At the r2SCAN meta-GGA level, monoclinic Li2MnSe4Zr (#10) (non-spin-polarized) shows a volume of 19 A^3/atom.

At the SevenNet-0 (machine-learned potential) level, hexagonal Bi2Tl (#191) shows a volume of 33 A^3/atom.

According to WC, Mg6Te5Se (C2/m) (-1.2% uniaxial strain along [010]) has a volume of 25 A^3/atom.

According to r2SCAN+rVV10, orthorhombic CoPt2W (#63) (under 2 GPa pressure) (remark: doubtful) has a volume of 14 A^3/atom.

According to DFT (PBEsol), orthorhombic BaCu2Se2 ((001) plane strained biaxially by +2.4%) has a volume of 22 A^3/atom. Measurements on unstrained BaCu2Se2 (Pnma) find a volume of 21.78 Å³/atom (diffraction).

At the DFT (PBEsol) level, tetragonal IO4Sb2Yb (#123) shows a volume of 16 A^3/atom.

According to r2SCAN meta-GGA, trigonal Cd2P2Sr (#164) has a volume of 24 A^3/atom.

At the rev-vdW-DF2 level, monoclinic Pt3Se4Te2 (#8) (under 3 GPa pressure) shows a volume of 21 A^3/atom.